First-principles data

Compound; Space group; Case; Functional; Remark; Result; measured
B2 AuTi; Pm-3m; P = 7.5 GPa; HSE06; doubtful; net spin moment 0.6 μB/atom; -
C3H5NS2; P-1; P = 6 GPa; r2SCAN+D3(BJ); -; mean atomic volume 9 Å³/atom; C3H5NS2 (P-1) at ambient pressure: volume = 11.34 Å³/atom (120 K, diffraction)